PdRuF6 in R-3, +0.5% isotropic strain within the (0001) plane
functional: SevenNet-0 (machine-learned potential)
volume: 14.3 Å³/atom

Sn2Ge3Si3 in Amm2
functional: HSE06 hybrid DFT
volume: 24.6 Å³/atom

Mg2Cd2Hg2TeS5 in C2
functional: DFT (PBEsol)
volume: 25.6 Å³/atom

CaZnAl2 in R-3m
functional: AM05
volume: 21.5 Å³/atom

antiperovskite Mg3NAs in Pm-3m, at 2.5 gigapascals
functional: vdW-DF
volume: 15.5 Å³/atom

Tl2CdZnF6 in P4/mmm
functional: PET-MAD-S 1.6 (machine-learned potential)
volume: 15.6 Å³/atom

BaSr2As2 in P-3m1
functional: HSE06 hybrid DFT
volume: 36.5 Å³/atom

NaScO2 in I41/amd
functional: LAK
volume: 11.5 Å³/atom
measured: NaScO2 (R-3m): volume = 11.77 Å³/atom (diffraction)

calcium dioxide in Pna21, -3% isotropic strain within the (001) plane
functional: BLYP
volume: 12.9 Å³/atom

A15 V3Ge
functional: DFT-LDA
volume: 12.7 Å³/atom
measured: volume = 13.69 Å³/atom (diffraction)

AgZr in P-3m1
functional: AM05
volume: 19.4 Å³/atom
measured: AgZr (P4/nmm): volume = 19.85 Å³/atom (diffraction)

BaNb2O6 in Pbam
functional: AM05
volume: 13.8 Å³/atom
measured: BaNb2O6 (P21/c): volume = 13.86 Å³/atom (diffraction)

MnHgS2 in Pmc21
functional: r2SCAN meta-GGA
remark: not the ground state
volume: 23.9 Å³/atom

calcium tungsten oxide in I41/a, -3% strain applied along the [001] axis
functional: HSE06 hybrid DFT
volume: 13.0 Å³/atom
measured: unstrained CaWO4 (I41/a): volume = 13.03 Å³/atom (diffraction)

SnSi3 in Pmmn, -0.75% isotropic strain within the (010) plane
functional: HSE06 hybrid DFT
volume: 23.1 Å³/atom

Ca3AgMg2 in P4/mmm
functional: HSE06 hybrid DFT
volume: 29.9 Å³/atom